Formula & Space group & System & Theory & Remark & Result & experiment \\
\hline
ZnPt2Fe & No. 123 & - & PET-OMat-S (machine-learned potential) & - & lowest optical phonon at the zone centre (negative if imaginary) 75.35 cm⁻¹ & - \\
BiAuSr & No. 187 & - & GGA-PBEsol & - & lowest optical phonon at the zone centre (negative if imaginary) -31.82 cm⁻¹ & - \\
RhTa & No. 123 & lattice fixed to that of VRh & r²SCAN & - & density of states within about 0.2 eV of the Fermi level 0.590 states/eV per atom; mean Fermi velocity 7.691 10⁵ m/s & - \\
LiLaSrSSe2 & No. 63 & - & GGA-PBEsol & - & mean electronic relative permittivity 6.345; long-wavelength refractive index (mean over directions) 2.519 & - \\
ordered AlP0.625Sb0.375 & No. 6 & - & PET-OMAD-S (machine-learned potential) & - & shear modulus (Hill average) 32.48 GPa; Young's modulus (Hill average) 84.10 GPa; Poisson's ratio (Hill average) 0.295; Vickers hardness (empirical estimate) 4.904 GPa; longitudinal speed of sound in a polycrystal 5.832 km/s; transverse speed of sound in a polycrystal 3.147 km/s & - \\
2H-WSe2 & No. 194 & - & GW (G0W0 from HSE06) & - & computed band gap 1.49 eV & band gap 1.2 eV (2H) \\
Zn3BeTe4 & No. 115 & -2.4% equibiaxial strain in (100) & GGA-PBEsol & without LO-TO splitting & top optical phonon 470 cm-1 & - \\
Al2AgLiTe4 & No. 82 & - & PBE0 & - & computed band gap 3.32 eV & - \\
NiPd2Sc3 & No. 123 & uniaxial [110] strain of -3%, laterally clamped & HSE & - & lowest optical phonon at the zone centre (negative if imaginary) 76.63 cm⁻¹ & - \\
CuPt8 & No. 139 & - & EAM (force field) & - & shear modulus (Hill average) 72.41 GPa; Young's modulus (Hill average) 200.0 GPa; elastic constant C11 386.7 GPa; elastic constant C12 205.5 GPa; elastic constant C13 246.4 GPa; elastic constant C33 350.4 GPa & - \\
AcMgSiBr & No. 166 & - & HSE06+D3(BJ) & without LO-TO splitting & top optical phonon 342 cm-1 & - \\
Ni2MoMgC & No. 123 & - & GGA-PBEsol & - & net moment 0.26 μB/atom & - \\
MnZr3O & No. 221 & - & HSE & - & density of states within about 0.2 eV of the Fermi level 0.510 states/eV per atom; spin polarisation near the Fermi level -30.78 %; largest spin moment on one atom 4.423 μB & - \\
BaZnSi & P63/mmc & - & MACE-MPA-0 (machine-learned potential) & - & lowest optical phonon at the zone centre (negative if imaginary) 65.20 cm⁻¹ & - \\
TaBa2RbO5 & No. 71 & - & r²SCAN & doubtful: two programs disagree under PBEsol & mean electron mass 1.30 m_e & - \\
TiNbSi4 & No. 12 & - & HISS & - & lowest optical phonon at the zone centre (negative if imaginary) 184.7 cm⁻¹ & - \\
Ta2TiZrSi2 & No. 99 & - & PET-MAD-S 1.6 (machine-learned potential) & without LO-TO splitting & top optical phonon 379 cm-1 & - \\
VNbTaSi6 & No. 3 & - & PET-MAD-S 1.6 (machine-learned potential) & - & bulk modulus 168 GPa & - \\
Cu2TiZrSi4 & No. 99 & - & GGA-PBEsol & without LO-TO splitting & top optical phonon 371 cm-1 & - \\
SnSc2Se & No. 166 & lattice fixed to that of Sc2GeSe & HSE & - & computed band gap 0.00 eV & - \\
CrB-type NbB & Cmcm & - & HSE & without LO-TO splitting & top optical phonon 613 cm-1 & - \\
Co3FeCr2Ta6 & No. 71 & - & PBEsol+DMFT & - & largest lasting moment of a d shell in the paramagnet 0.770 μB; largest instantaneous moment of a d shell 1.837 μB; mass enhancement of the quasiparticles 1.964 & - \\
PtCuIr2 & No. 225 & - & GGA-PBEsol & doubtful: the cell is unstable against strain in DFT & elastic constant C11 143.5 GPa; elastic constant C12 368.0 GPa; elastic constant C44 80.25 GPa & - \\
Ba5Sb2OTe & No. 123 & - & HSE & - & computed band gap 1.10 eV & - \\